Simulation summary

Cs2PdTe2 in Pbam
functional: AM05
cell volume per atom: 38 Å^3/atom

rhombohedral SiP (silicon phosphide) in R-3m
functional: r2SCAN+D3(BJ)
cell volume per atom: 20 Å^3/atom
measured: SiP (Cmc21): volume = 20.64 Å³/atom (293 K, diffraction)

tetragonal La2AsSe in I41/amd
functional: r²SCAN
cell volume per atom: 29 Å^3/atom

orthorhombic ZnInPO in Pmc21
functional: GGA-PBEsol
cell volume per atom: 18 Å^3/atom